DFT results

Crystal & Symmetry & System & Theory & Remark & Result & experiment \\
\hline
monoclinic LaB₃ & C2/c, No. 15 & - & revTPSS & - & net magnetization 0.00 μ_B/atom & - \\
orthorhombic GeO₂ (germanium(IV) oxide) & Pbca, No. 61 & - & HSEsol & - & average volume per atom 9.4 Å^3/atom & GeO2 (P42/mnm): volume 9.26 Å³/atom (diffraction) \\
tetragonal Cu₂InGaS₄ & I4̄2m, No. 121 & - & r2SCAN meta-GGA & - & shear elastic modulus 32 GPa; E-modulus 86 GPa & - \\
orthorhombic BaTa₃Nb₅O₁₄ & Pmc2₁, No. 26 & gap: own, wavelength: 248, period: 100, width: 30, height: 150 & r2SCAN, with independent particles & - & thin-film refractive index (n) at λ = 248 nm 2.98; k_film(248 nm) 1.24 & - \\
V2Mo2O11 & C2/m & (001) surface & r2SCAN+U & - & ionisation energy 8.18 eV & - \\
MoO3 & R3c & - & r2SCAN+U, an upper bound & - & potential well depth ΔE of the polar state 86.6 meV atom⁻¹; polarization switching barrier 86.6 meV atom⁻¹ & - \\
Ga3S4 & P-3m1 & spin-orbit: if heavy & anisotropic Eliashberg theory in r2SCAN & - & anisotropic Eliashberg T_c (r2SCAN, with any spin-orbit correction) 8.2 K & - \\
stannite-type Ag₂ZnGeS₄ & - & temperature: 900, bands: hse06, carriers: holes, doping: 19 & AMSET without the carriers' screening of phonons (r2SCAN's bands fitted to HSE06's, with spin-orbit coupling) & - & AMSET-calculated hole mobility μ_h at 900 K 3 cm2/V·s; μ_h (AMSET, 900 K, second-best axis) 3 cm2/V·s; POP share of the total hole scattering rate at 900 K (pure crystal) 89 %; 1/τ_POP (holes, pure crystal, 900 K) 314.8 per ps; AMSET-calculated mobility at 900 K for a hole concentration of 10¹⁹ cm⁻³ 3 cm2/V·s; hole conductivity σ_p from AMSET (10¹⁹ holes/cm³, 900 K) 5 S/cm & - \\
cubic ZrNb₃ & Fm3̄m, No. 225 & (331) surface plane & r2SCAN meta-GGA & - & work function 3.87 eV & - \\
orthorhombic NaZnAlS₃ & Pmn2₁, No. 31 & - & r2SCAN meta-GGA & - & maximum electromechanical coupling coefficient k_t² 4.1 %; largest d_33 over all crystal orientations 8.7 pC/N; e_33,max 0.48 C m⁻²; maximum effective transverse piezoelectric coefficient e31,f 0.41 C m⁻²; highest longitudinal piezoelectric g constant 116.4 mV m/N; highest thin-film figure of merit for energy harvesting (e31,f²/ε) 2.4 GPa & - \\
tetragonal CuScOSe & P4/nmm, No. 129 & temperature: 600, bands: hse06, doping: 21 & r2SCAN's bands fitted to HSE06's (with spin-orbit coupling) & - & band gap (+) or band overlap (−) of the band structure used, in HSE06 with SOC 2.19 eV & - \\
monoclinic BeAs₂ & C2/c, No. 15 & (111) surface plane & r2SCAN meta-GGA & - & surface energy per unit area 0.75 J m-2 & - \\
monoclinic NbSe₂I₂ & C2/m, No. 12 & (010) surface plane & r2SCAN+rVV10 & - & surface energy per unit area 0.30 J m-2 & - \\
HgZnI4 & I-4 & - & DFT-LDA & - & shear elastic modulus 8 GPa; E-modulus 20 GPa & - \\
rhombohedral Fe₃O₂(O₂)₃ & R3̄m, No. 166 & - & PBEsol+DMFT at 600 K, paramagnetic, with an assumed rate for phonons & - & DMFT resistivity at 600 K 703 micro-ohm cm; Seebeck coefficient S at T = 600 K from dynamical mean-field theory 2 μV/K & - \\
Ti2Ta & I4/mmm & - & DFT-LDA & - & shear elastic modulus 26 GPa; E-modulus 73 GPa & - \\
AlAsO4 & Cmmm & temperature: 300 & r2SCAN meta-GGA & - & lattice contribution to the thermal conductivity at 300 K, maximized over direction (Boltzmann equation, r2SCAN functional) 69.00 W/m·K; isotope-pure κ_ph at T = 300 K, averaged over directions (BTE, r2SCAN) 49.04 W/m·K; 4-phonon to total scattering rate ratio for heat-carrying modes (phonon BTE, r2SCAN, 300 K) 3.4 %; phonon mean free path at which the normalized cumulative κ_L reaches 0.5 (BTE with r2SCAN, T = 300 K) 68.6 nm; a-axis lattice thermal conductivity at 300 K (r2SCAN, phonon BTE) 25.75 W/m·K; lattice thermal cond. κ_latt ∥ b (T = 300 K, r2SCAN, Boltzmann eq.) 52.06 W/m·K & - \\
MgTc(BO3)2 & R-3 & - & r2SCANh & the magnetic order is undecided & maximum atomic magnetic moment μ_max 1.82 μB; saturation magnetic polarisation J_s 0.00 T; E(lowest non-FM order) − E(FM) -1 meV per magnetic atom & - \\
tetragonal BeAlBS₄ & I4̄, No. 82 & temperature: 300, grain: 20 & Boltzmann equation in PET-MAD, on a structure that the potential relaxed and DFT didn't & - & mean phonon thermal conductivity κ_ph at 300 K and 20 nm grain size from the Boltzmann transport equation with a machine-learned interatomic potential 6.15 W/m·K & - \\
trigonal Ca₂Bi₂Te₂S₃ & P3̄m1, No. 164 & - & r2SCAN+rVV10 & - & crystallographic density D_x 5.60 g/cc; energy relative to the most stable decomposition products 29 meV atom⁻¹; crystal binding energy relative to isolated atoms 3.90 eV atom⁻¹ & - \\
TiV2O7 & P-1 & temperature: 300 & r2SCAN+U & - & lattice thermal conductivity along the c axis at 300 K (BTE, r2SCAN+U) 2.13 W/m·K & - \\
rhombohedral YIr(BO₃)₂ & R3̄, No. 148 & - & r2SCAN meta-GGA & - & bulk modulus K 186 GPa & - \\
monoclinic U₂Re₂C₃ & C2/m, No. 12 & wavelength: 633, thickness: 10 & r2SCAN meta-GGA & - & CIELAB b* 4; chroma 4; solar-weighted absorptance of a planar surface 45 %; daylight transmittance at a film thickness of 10 nm 20 %; width of the energy window where the principal components of Re ε differ in sign 0.00 eV; polarization contrast in reflectance at 633 nm 12 points & - \\
WMoS4 & P-6m2 & carriers: holes & PBEsol, with HSE06's band energies & - & percentage of hole resistivity due to acoustic phonon scattering (rounded to the nearest 5%) 80 %; valence-band DOS mass m*_DOS based on HSE06 band energies 0.60 mₑ & - \\
orthorhombic CuPtCl₄ & Pbam, No. 55 & - & r2SCAN+rVV10 & - & net magnetization 0.00 μ_B/atom & - \\
tetragonal CdIn₂SiAs₄ & I4̄2m, No. 121 & (110) surface plane & r2SCAN+rVV10 & - & surface energy per unit area 0.74 J m-2 & - \\
trigonal CuSe (cupric selenide) & P3̄m1, No. 164 & - & r2SCAN meta-GGA & - & current spin polarization (I_maj − I_min)/(I_maj + I_min) 0.00 %; lowest plasma frequency ω_p along any direction 2.50 eV; highest Drude plasma frequency along any direction 3.84 eV; ρλ product 17.8 10⁻¹⁶ Ω m²; best-axis resistivity scaling figure of merit ρ_0 × λ 14.3 10⁻¹⁶ Ω m²; ρλ along the worst axis 34.7 10⁻¹⁶ Ω m² & - \\
Zn6Ge5SiAs12 & I-4 & wavelength: 630, thickness: 500, diameter: 5, bias: 0, gap: HSE06, bands: semilocal, hole mobility: 600 & AMSET (on r2SCAN's bands) & with an input set by hand & electron mobility in the photodiode 10494.1 cm2/V·s & - \\
monoclinic Na₂(CO₂)(C₂O₄) & C2/c, No. 15 & - & DFT (PBEsol) & - & bulk modulus K 14 GPa & - \\
SiO2 & Cc & - & r2SCAN meta-GGA & - & bulk modulus K 24 GPa & SiO2 (amorphous): bulk modulus 38 GPa (293 K) \\
delafossite CuFeO2 & R-3m & - & r2SCAN+rVV10 & - & maximum atomic magnetic moment μ_max 3.86 μB; saturation magnetic polarisation J_s 0.00 T; E(lowest non-FM order) − E(FM) -35 meV per magnetic atom & ordered moment 4.4 μB (delafosite, for Fe), saturation moment per atom 1.25 μB (delafossite, rhombohedral, powder, in a saturating field, 8 K, pulsed-field magnetization) \\
CrB-type YGe & - & - & r2SCAN, for the best-conducting or the mean polarisation & above a zero of ε1 at 1.38 eV that is too damped to count & lowest plasmon energy ħω_p (highest-conductivity or averaged polarization) 15.13 eV & - \\